Simulation summary

1. NaSr4 [P6_3/mmc]: r2SCAN meta-GGA phonon-limited resistivity at 300 K 18.6 μΩ cm
2. BaAu2H2 [P-6m2]: DFT (PBEsol) phonon-limited resistivity at 300 K 34.0 μΩ cm
3. MgCu2Si2 [I4/mmm]: r2SCAN meta-GGA phonon-limited resistivity at 300 K 9.9 μΩ cm
4. rock-salt SnSb [Fm-3m]: r2SCAN meta-GGA phonon-limited resistivity at 300 K 10.6 μΩ cm; vs experimental value: SnSb (alloy, R-3m): resistivity 28 μΩ cm (295 K, four-probe)
5. ThCo2B2 [I4/mmm]: r2SCAN meta-GGA phonon-limited resistivity at 300 K 13.1 μΩ cm
6. Pd5SiBi [P4/mmm]: DFT (PBEsol) phonon-limited resistivity at 300 K 21.8 μΩ cm
7. ThZnSi [P6_3/mmc]: r2SCAN meta-GGA phonon-limited resistivity at 300 K 19.1 μΩ cm
8. CaYTe2 [P4/mmm]: DFT (PBEsol) phonon-limited resistivity at 300 K 26.6 μΩ cm
9. cubic Laves phase CaRh2: r2SCAN meta-GGA phonon-limited resistivity at 300 K 74.9 μΩ cm
10. Ti2TcH2 [I4/mmm]: r2SCAN meta-GGA phonon-limited resistivity at 300 K 15.0 μΩ cm
11. Th3RhAl5 [P-62m]: DFT (PBEsol) phonon-limited resistivity at 300 K 38.1 μΩ cm
12. Ca2CdIn [Fm-3m]: r2SCAN meta-GGA phonon-limited resistivity at 300 K 19.5 μΩ cm
13. Ni3SnBiS2 [R-3m]: DFT (PBEsol) phonon-limited resistivity at 300 K 17.8 μΩ cm
14. NaLi2CdTl2 [P4/mmm]: r2SCAN meta-GGA phonon-limited resistivity at 300 K 17.4 μΩ cm
15. CaCu2Si2 [I4/mmm]: r2SCAN meta-GGA phonon-limited resistivity at 300 K 8.5 μΩ cm
16. Li2Ni4AlSi [P4/mmm]: r2SCAN meta-GGA phonon-limited resistivity at 300 K 7.4 μΩ cm
17. Au3Cd [Pm-3m]: DFT (PBEsol) phonon-limited resistivity at 300 K 5.8 μΩ cm
18. LiPtH2 [R-3m]: r2SCAN meta-GGA phonon-limited resistivity at 300 K 4.5 μΩ cm
19. TiV3C2As2 [P3m1]: DFT (PBEsol) phonon-limited resistivity at 300 K 23.8 μΩ cm
20. TiSiTe [P4/nmm]: r2SCAN meta-GGA phonon-limited resistivity at 300 K 17.5 μΩ cm
21. SrRu2As2 [I4/mmm]: DFT (PBEsol) phonon-limited resistivity at 300 K 37.5 μΩ cm
22. Li3Ca4RhN4 [Cmmm]: DFT (PBEsol) phonon-limited resistivity at 300 K 11.7 μΩ cm
23. Li2MgAl [F-43m]: r2SCAN meta-GGA phonon-limited resistivity at 300 K 7.8 μΩ cm
24. ZrTa2Tc2Os [Cmmm]: DFT (PBEsol) phonon-limited resistivity at 300 K 4.7 μΩ cm
25. Y2SiI [R-3m]: DFT (PBEsol) phonon-limited resistivity at 300 K 30.2 μΩ cm
26. HfCu2Zn [Fm-3m]: r2SCAN meta-GGA phonon-limited resistivity at 300 K 17.1 μΩ cm
27. LaZn2Ga2 [I4/mmm]: DFT (PBEsol) phonon-limited resistivity at 300 K 13.6 μΩ cm
28. B2 LiMg: DFT (PBEsol) phonon-limited resistivity at 300 K 6.8 μΩ cm
29. Ca3Mg3Pd2Pt [P-62m]: r2SCAN meta-GGA phonon-limited resistivity at 300 K 10.6 μΩ cm
30. LaY2Ag3 [P-3m1]: r2SCAN meta-GGA phonon-limited resistivity at 300 K 31.6 μΩ cm
31. LuCu2Ge2 [I4/mmm]: DFT (PBEsol) phonon-limited resistivity at 300 K 13.2 μΩ cm
32. La3AsBr3 [Pm-3m]: r2SCAN meta-GGA phonon-limited resistivity at 300 K 37.9 μΩ cm